vacancy-ordered double perovskite Cs2PtI6, gap: HSE06, wavelength: 589, thickness: 500 / HSE06 (with PBE's spin-orbit coupling added) / theoretical excess of the least direct gap over the band gap with spin-orbit coupling 0.18 eV
monoclinic NaAgO2 (C2/c, #15) / r2SCAN / volume 12.4 Å³ per atom
VMnRh2 (Fm-3m) / PBE / energy of formation -0.22 eV per atom
ZnP2O6 (Aea2) / r2SCAN / volume 18.4 Å³ per atom [experiment: ZnP2O6 (C2/c): volume = 11.31 Å³/atom (diffraction)]